Calculations on boron nitride in P-6m2 with r2SCAN yield a calculated largest eigenvalue gap in the neighborhood of the Fermi level of 4.886 eV and a calculated HOMO-LUMO gap of 4.886 eV. Experiment gives it an optical gap of 6.04 eV (deep-UV cryogenic micro-photoluminescence of the exciton).
Calculations on V_O^0 (site 2 of 3) in RuIr3O8 in Cmmm (24-site supercell) with RPBE yield an electronic DOS in a window of about ±0.4 eV centered on the Fermi energy of 0.491 states/eV per atom.
With HSE06@PBE, we obtain for ordered Sn0.75Si0.25O2 in Immm a calculated band gap of 3.35 eV.
With LDA, we obtain for the calcium carbodiimide (11-20) surface in R-3m (film thickness 9.3 Å) (remark: doubtful: it includes the strain energy of another functional's geometry) an E_surf of 0.76 J/m2.
With LDA, we obtain for a (110) surface slab of RuIr (t_film ≈ 8 Å, surface ∥ parent {100}_cubic) a work function of 5.63 eV.
With PBE, we obtain for the barium monosilicide (001) surface in Cmcm (film thickness 8.2 Å) an electronic DOS in a window of about ±0.2 eV centered on the Fermi energy of 0.895 states/eV per atom.
With PET-OMat-S (machine-learned potential), we obtain for Sr substituting for Ba in BaSb2O6 in P-31m (1 in 6) a substitution energy E_sub of 0.08 eV.
Calculations on Zn2GeSiN4 in Pc with PBEsol yield an a-axis lattice constant of 5.109 angstrom, a lattice parameter b of 6.330 angstrom and a lattice parameter c of 5.338 angstrom.
Calculations on Cu substituting for Pt in CoPtNi in P3m1 (1 in 9) with PBE yield an a-axis lattice constant of 2.641 angstrom, a lattice parameter c of 6.303 angstrom, an average bond length at the dopant site (12 nearest neighbors) of 2.642 angstrom and a change in average atomic volume of -1.240 %.
Calculations on the (11-20) surface of PdTeSe in P3m1 (3.9 Å film) with PBE yield a nearest-neighbor distance averaged over all atoms of 2.537 angstrom, a vertical distance between the film's topmost and bottommost nuclei of 2.707 angstrom and a minimum distance between any two atoms of 2.529 angstrom.
Calculations on V_Al^0 in Na2NiAlF7 weberite (44-site supercell) with r2SCAN yield a total spin moment ms of the cell of 5 Bohr magnetons and a maximum atom-resolved spin moment of 1.151 Bohr magnetons.
With MACE-MPA-0+D3(BJ) (machine-learned potential), we obtain for the LaSO (110) surface in Cmce (film thickness 8.0 Å) an E_surf of 1.21 J/m2.
With PET-OMat-S (machine-learned potential), we obtain for the cobalt metal (111) surface in Fm-3m (film thickness 16.1 Å) an E_surf of 2.06 J/m2. Experiment gives Co (Fm-3m) a mean surface energy of 1.95 J/m² (solid at melting point).
Calculations on a freestanding sheet of ordered Al0.5Ga0.5N with r2SCAN yield an ionization energy of 5.53 eV.
Calculations on the (100) surface of NaLiC2 in Imm2 (8.1 Å film) with PBEsol yield an electron affinity χ of 1.07 eV.
With rigid-ion Morse (force field), we obtain for Zr2TiSi3O12 in P2 a volume per atom of 15.6 Å³/atom.
With SevenNet-l3i5 (machine-learned potential), we obtain for the hexagonal molybdenum monophosphide (11-20) surface (film thickness 14.6 Å) an E_surf of 1.68 J/m2.
With PBE+D3(BJ), we obtain for a freestanding sheet of ordered BiBr0.5I2.5 in Cm (1L) a formation energy of -0.74 eV/atom.
Calculations on the TaNb2C3 (10-10) surface in P-3m1 (film thickness 8.2 Å) with PBE yield an E_surf of 3.12 J/m2.
With PBEsol, we obtain for the ZnBi (001) surface in Pbca (film thickness 4.1 Å) a calculated band gap of 0.61 eV.
With r2SCAN+rVV10, we obtain for Pb_Sb (next to 2 S, 1 Se and 3 Te) in Sb2SeSTe in P2/m (1 in every 16 substituted) (remark: doubtful: it includes the strain energy of another functional's geometry) a substitution energy E_sub of -0.59 eV.
With LDA, we obtain for the In3P2As (11-20) surface in P3m1 (film thickness 8.3 Å) an electron affinity χ of 4.19 eV.
With r2SCAN, we obtain for Ge_Si^0 (site 1 of 2) in CaMgGe2Si2 in R3m (24-atom host supercell, chemical potentials taken from the elemental phases) a formation energy of -0.15 eV.
With r2SCAN, we obtain for Hf_Ti (site 1 of 3) in Ti5Al2C3 in R-3m (1 in every 20 substituted) (remark: doubtful: it includes the strain energy of another functional's geometry) a substitution energy E_sub of 0.29 eV.